Al8V (I4/mmm, #139) | r²SCAN | net magnetic moment μ 0.19 μB per atom
CoRuCu10 (Cm), Imm2 order | PBEsol | net magnetic moment μ 0.12 μB per atom
Cu3FeZr4 (Pmmm, #47) | PBEsol | net magnetic moment μ 0.01 μB per atom
Co4MnTi (F-43m, #216), +3% biaxial strain in the (001) plane | PBEsol | net magnetic moment μ 1.37 μB per atom
Co2MnSn (Fm-3m, #225), +1.5% biaxial strain in the (111) plane, other dimensions held | BLYP | net magnetic moment μ 1.25 μB per atom; vs experimental value: unstrained Co2MnSn (Fm-3m): saturation moment per atom = 1.27 μB (saturation magnetisation)
Ca2O8V3 (C2/m, #12), +1.5% biaxial strain in the (001) plane, other dimensions held | PBEsol | net magnetic moment μ 0.23 μB per atom
NdO2Rb (R-3m, #166) | PBEsol | net magnetic moment μ 0.75 μB per atom
Sc2FeCo3 (R-3m), +1.6% biaxial strain in the (0001) plane, other dimensions held | PBEsol (remark: doubtful) | net magnetic moment μ 0.68 μB per atom
CrPt5 (Pm, #6), +2.4% uniaxial strain along [010], other dimensions held | r²SCAN | net magnetic moment μ 0.00 μB per atom
MoMnTe4 (P-3m1) | r²SCAN+rVV10 | net magnetic moment μ 0.55 μB per atom
AlAuNd (P-62m, #189) | PBEsol (remark: doubtful: the run may have ended in a false, metastable or unconverged electronic or spin state) | net magnetic moment μ 1.16 μB per atom
CoFe5MnNi (Immm, #71), -3% biaxial strain in the (001) plane | PBEsol | net magnetic moment μ 1.97 μB per atom